Calculations on SrCuGa2Sn in Imm2, orthorhombic with DFT-PBEsol yield a calculated band gap of 0.0 eV.

With hybrid DFT (HSE06), we obtain for ZnSiP2 in Pna21, orthorhombic a calculated band gap of 2.2 eV. As measured, ZnSiP2 (I-42d) has a band gap of 2.07 eV (experimental pseudodirect gap quoted from Landolt-Börnstein).

Calculations on AgCl in P63/mmc with PET-OMAD-S (machine-learned potential) yield a V/N of 20 Å³/atom. In the lab, AgCl (Fm-3m) shows a volume of 21.33 Å³/atom (diffraction).

Calculations on Ba2OsBiO6 in R-3 (at 1.5 GPa) with r2SCAN+rVV10 (remark: not the ground state) yield a V/N of 15 Å³/atom.

With DFT (r2SCAN), we obtain for Ba2CoGa in R3m, rhombohedral (ε_[11-20] = +0.5%, uniaxial) (remark: doubtful) an avg. Fermi velocity vF of 1.935 10⁵ m/s.

Calculations on Co3NiMn4 in Im-3m, cubic with hybrid DFT (HSE06) yield a formation enthalpy of -0.1 eV atom⁻¹.

With r2SCAN+D3(BJ), we obtain for solid hydrogen peroxide (HO) (pressure: 6 GPa) a lowest zone-centre optic mode frequency (negative when imaginary) of 126.3 1/cm.

Calculations on NaKH2 in R3m, rhombohedral with DFT (r2SCAN) yield a formation enthalpy of -0.2 eV atom⁻¹.

With Stillinger-Weber (force field), we obtain for Cd3Zn2Se2Te3 in Imm2, orthorhombic (+1% isotropic strain within the (010) plane) a V/N of 29 Å³/atom.

Calculations on Ni2AuSi in P4/mmm, tetragonal with DFT-PBEsol yield a lowest zone-centre optic mode frequency (negative when imaginary) of 33.03 1/cm.

Calculations on Ga2AlPSb2 in Imm2, orthorhombic with optB88-vdW yield a calculated direct band gap of 0.294 eV.

With DFT (r2SCAN), we obtain for monoclinic HfO2 in P21/c (at 4 GPa) a cell length a of 5.066 Å, a unit-cell parameter b of 5.179 Å, a cell parameter along the c axis of 5.225 Å, a mass per unit volume of 10.33 g/cm3, an average nearest-neighbour interatomic distance of 2.066 Å and a smallest first-neighbour distance of oxygen of 2.037 Å. Experimentally, HfO2 (P21/c) has a = 5.116, b = 5.172, c = 5.295 Å (on the paper's own axes). Experimentally, HfO2 (monoclinic, baddeleyite type, P21/c) at ambient pressure has a density of 10.108 g/cm³ (298 K, X-ray density).